Simulation summary

| compound | symmetry | system | experiment | method | result |
|---|---|---|---|---|---|
| Sc₃S₄ | I4/mmm, #139 | -0.8% isotropic strain within the (100) plane | - | BEEF-vdW | near-Fermi-level density of states (DOS, window half-width ≈ 0.2 eV) 0.297 states/eV per atom; strain energy 1.754 meV/atom; half-trace of the in-plane stress tensor (compression negative) -1.686 GPa |
| Ag₂CuAl₃ | P3̄m1, #164 | using the Pd₂CuAl₃ cell parameters | - | rSCAN | near-Fermi-level density of states (DOS, window half-width ≈ 0.2 eV) 0.312 states/eV per atom |
| In2Al3N4Sb | Cm | - | - | r²SCAN | near-Fermi-level density of states (DOS, window half-width ≈ 0.2 eV) 0.152 states/eV per atom |
| RhGe₂ | I4/mcm, #140 | - | - | MS-B86bl | near-Fermi-level density of states (DOS, window half-width ≈ 0.2 eV) 0.399 states/eV per atom |
| HfTaNbIr | F4̄3m, #216 | - | - | optB88-vdW | near-Fermi-level density of states (DOS, window half-width ≈ 0.2 eV) 0.851 states/eV per atom; Fermi-surface average of v_F 3.370 10⁵ m/s |
| CaYPt2 | P4/mmm | - | - | MS0 | near-Fermi-level density of states (DOS, window half-width ≈ 0.2 eV) 0.416 states/eV per atom; Fermi-surface average of v_F 7.212 10⁵ m/s |
| Nb₃WB₄ | Cm, #8 | - | - | MS-PBEl | near-Fermi-level density of states (DOS, window half-width ≈ 0.2 eV) 0.277 states/eV per atom |
| Hf₂Zr₃Zn | P4/mmm, #123 | - | - | HSE12s+SOC | near-Fermi-level density of states (DOS, window half-width ≈ 0.2 eV) 1.014 states/eV per atom |
| LuPd₂Ge₂ | I4/mmm, #139 | - | - | HSE | near-Fermi-level density of states (DOS, window half-width ≈ 0.2 eV) 0.386 states/eV per atom |
| CaRu₂SiP | I4mm, #107 | - | - | r²SCAN | near-Fermi-level density of states (DOS, window half-width ≈ 0.2 eV) 0.492 states/eV per atom; direction-averaged Drude plasma frequency 4.050 eV; ω_p (basal plane) 3.935 eV; Drude plasma frequency for light polarized along c 4.269 eV; ρ × λ (directional average) 13.91 10⁻¹⁶ Ω m²; resistivity–mean free path product in the basal plane 15.45 10⁻¹⁶ Ω m² |
| Ba2HfTiRh2P4 | C222 | - | - | AM05 | near-Fermi-level density of states (DOS, window half-width ≈ 0.2 eV) 0.421 states/eV per atom |
| hexagonal Mn3Ge | P63/mmc | - | ordered moment = 2.2 μB (hexagonal, breathing kagome, for Mn, 10 K, polarized neutron diffraction) | r2SCAN+rVV10 | near-Fermi-level density of states (DOS, window half-width ≈ 0.2 eV) 0.726 states/eV per atom; electron spin polarization in an energy window around E_F -28.16 %; maximum spin magnetic moment on a single atom 3.504 μ_B |